{"formula": "LaAgOS", "sg": "P3m1, #156", "case": "(0001) in-plane biaxial strain of -0.8%", "xc": "RPBE", "computed lowest direct band-gap energy E_dir [eV]": 0.275}
{"formula": "3R-MoS2", "sg": "R3m", "case": "+0.8% uniaxial strain along [11-20]", "xc": "GW (G0W0@PBE)", "computed lowest direct band-gap energy E_dir [eV]": 2.267}
{"formula": "Cs3TaO8", "sg": "I-42m", "xc": "HSE06@PBE", "computed lowest direct band-gap energy E_dir [eV]": 5.729}
{"formula": "Hf2ZrO6", "sg": "P-3m1, #164", "xc": "HSE06", "computed lowest direct band-gap energy E_dir [eV]": 5.402}
{"formula": "ZrO2", "sg": "Pca21", "case": "+1.6% uniaxial strain along [001], other dimensions held", "xc": "r2SCAN0", "computed lowest direct band-gap energy E_dir [eV]": 6.706, "experiment": "unstrained ZrO2 (monoclinic, P21/c): smallest direct gap 5.3 eV (electron energy loss spectroscopy)"}
{"formula": "MgO", "sg": "P63mc, #186", "xc": "LDA", "computed lowest direct band-gap energy E_dir [eV]": 3.099, "experiment": "MgO (magnesia, Fm-3m): band gap 7.8 eV"}
{"formula": "quartz-type AlAsO4", "case": "(0001) in-plane biaxial strain of +2%", "xc": "WC", "computed lowest direct band-gap energy E_dir [eV]": 3.616}
{"formula": "W3S4Se2", "case": "sheet", "xc": "PBEsol", "computed lowest direct band-gap energy E_dir [eV]": 1.865}
{"formula": "InAl2As3", "sg": "P3m1, #156", "xc": "PBE0", "computed lowest direct band-gap energy E_dir [eV]": 2.313}
{"formula": "ZrSSe", "case": "two-dimensional structure", "xc": "HSE06@PBE", "computed lowest direct band-gap energy E_dir [eV]": 1.569}
{"formula": "wurtzite ZnO", "sg": "P63mc, #186", "case": "+4.5% [11-20]/[0001] shear strain", "xc": "HSE06@PBE", "computed lowest direct band-gap energy E_dir [eV]": 2.624, "experiment": "unstrained ZnO (P63mc): band gap 3.2 eV (bulk)"}
{"formula": "HfSn3S7Se", "case": "two-dimensional structure, fixed TiSn3S7Se cell", "xc": "AM05", "computed lowest direct band-gap energy E_dir [eV]": 0.568}
{"formula": "CdHgTe2", "sg": "P3m1, #156", "case": "at 1 GPa", "xc": "HSE06", "computed lowest direct band-gap energy E_dir [eV]": 0.441}
{"formula": "Cu4OCl2", "sg": "I4/mmm, #139", "case": "at 6 GPa", "xc": "LDA", "remark": "doubtful: the gap is so narrow that the bands may be crossed or inverted", "computed lowest direct band-gap energy E_dir [eV]": 1.063}
{"formula": "cubic perovskite CsCdBr3", "sg": "Pm-3m", "xc": "r2SCAN", "computed lowest direct band-gap energy E_dir [eV]": 1.751, "experiment": "CsCdBr3 (P63/mmc): optical gap 4.1 eV (experimental value quoted from earlier work)"}
{"formula": "monoclinic AlNbO4", "case": "-4.5% (001) biaxial strain, out-of-plane dimension fixed", "xc": "HSEsol", "computed lowest direct band-gap energy E_dir [eV]": 5.381}